Simulation summary

* IrSc₂H₂ [I4/mmm]: phonons alone in r2SCAN, at 300 K mean free path of electrons at 300 K 16.7 nm
* ZnNaPS₄ [I4̄]: HSE06 volume 24.4 Å³ per atom
* Sn₃Sr₂Na [Cmcm]: r2SCAN+rVV10, from the Fermi surface mean plasma frequency 2.20 eV
* ZnBi₂O₆ [P4₂/mnm]: r2SCAN net magnetic moment 0.00 μB per atom
* Mg₂BaS₃ [Cc]: r2SCAN static dielectric constant 9.6
* PtBa [Pm3̄m]: r2SCAN volume 28.1 Å³ per atom [experiment: PtBa (P63/mmc): volume 30.01 Å³/atom (293 K, diffraction)]
* Pd₅LiSe [P4/mmm]: PBEsol resistivity at 300 K of a square wire 8 nm wide 24.3 μΩ cm
* NaSbTe2 [Cc]: r2SCAN+rVV10 computed band gap 0.55 eV [experiment: NaSbTe2 (alloy, Fm-3m): band gap 0.47 eV]
* Hf2PdH2 [I4/mmm]: r2SCAN net magnetic moment 0.00 μB per atom
* BaSrNi2O6 [P-6m2]: r2SCAN+U+rVV10 density 5.87 g/cm³, energy above competing phases 21 meV/atom
* Li5BCH2 [P-6m2]: r2SCAN phonon-limited resistivity at 300 K along the best direction in r2SCAN 13.10 μΩ cm, ratio of the highest to the lowest resistivity by direction in r2SCAN 61.15, phonon-limited resistivity at 77 K by Ziman's formula in r2SCAN 1.67 μΩ cm, rise of the phonon-limited resistivity with temperature at 300 K 0.44 % per K, Drude lifetime of the electrons at 300 K in r2SCAN 15.8 fs, plasma energy in r2SCAN 3.99 eV
* LiNa₂P [P6₃/mmc]: HSE06 computed band gap 1.54 eV
* ZnHgAgHo [F4̄3m]: r2SCAN formation energy -0.32 eV per atom
* PbCsCl₃ [R3̄c]: HSE06 computed band gap 2.92 eV
* LiBF₄ [I4₁/a]: HSE06 computed band gap 10.97 eV
* GaCsO₂ [C2/c]: HSE06 computed least direct gap 4.76 eV
* Ga₂SrIBr₅ [P2₁2₁2₁]: r2SCAN+rVV10 formation energy -1.31 eV per atom
* InSr [Pm3̄m]: r2SCAN, for the best-conducting or the mean polarisation energy of the lowest plasmon for the best-conducting or the mean polarisation 10.04 eV
* PbFCl-type CaHCl [P4/nmm]: r2SCAN+rVV10 change of the mean refractive index with pressure 10.40 10⁻³ per GPa, largest stress-optic coefficient 3.48 per TPa, largest acousto-optic figure of merit for longitudinal sound 7.15 10⁻¹⁵ s³/kg, largest Brillouin figure n⁷p²/ρv 171 10⁻⁹ m² s/kg
* V₂HfBaO₈ [I4̄]: r2SCAN formation energy -2.93 eV per atom
* BaPt2P2 [I4/mmm], wavelength: 633, thickness: 10: PBEsol least plasma energy over polarisations 3.80 eV, reflectance at 633 nm 30 %, plasmonic quality −ε1/ε2 at 633 nm 0.00, lightness L* 62, redness a* -2, yellowness b* 2
* Au₂Pd [Immm]: isotropic Eliashberg theory in r2SCAN superconducting temperature by isotropic Eliashberg theory in r2SCAN 0.0 K
* GaSeCl [Pnnm]: r2SCAN+D4 net magnetic moment 0.00 μB per atom
* ordered K₁.₅Na₀.₅PO₃F [P3̄m1]: HSE06 (remark: without LO-TO splitting) highest zone-center phonon frequency 1177 cm⁻¹
* Ca2MgPt [Cmcm]: a learned potential, on a structure that the potential relaxed and DFT didn't volume by a learned potential, on a structure that it relaxed and DFT didn't 26.52 Å³ per atom, formation energy by a learned potential, on a structure that it relaxed and DFT didn't -0.486 eV per atom, energy above rivals by a learned potential, on a structure that it relaxed and DFT didn't 86 meV per atom
* cubic spinel Ga₂ZnO₄: r2SCAN density-of-states mass of the electrons 0.27 mₑ, electron mass in the lightest direction 0.27 mₑ, electron mass in the heaviest direction 0.27 mₑ, electrons' distance to the next band at their edge 3.59 eV, density-of-states mass of the holes 13.13 mₑ, hole mass in the lightest direction 2.07 mₑ
* TlGe3AsSe5 [P1]: r2SCAN+rVV10 net magnetic moment 0.00 μB per atom
* Hg₂YCa [Fm3̄m]: r2SCAN with the coupling to phonons Sommerfeld coefficient γ in r2SCAN 7.30 mJ/(mol K²)
* TiAlLiO₄ [P4₁22]: r2SCAN with independent particles and G0W0's gap, at 230 nm birefringence at 230 nm, if that lies below the direct gap 0.028, refractive index at 230 nm, if that lies below the direct gap 2.32
* CdBr₂F₈ [P4/mcc]: r2SCAN+rVV10 net magnetic moment 0.00 μB per atom
* PdLi₂Si₂ [I4₁/amd]: linear response in PBEsol electron-phonon coupling λ 0.43
* ZnLi₄Si₂ [R3̄m]: derived from a sum over the Fermi surface (r2SCAN on LDA's structure, without spin-orbit coupling) difference between the highest and the lowest plasma frequency 3.54 eV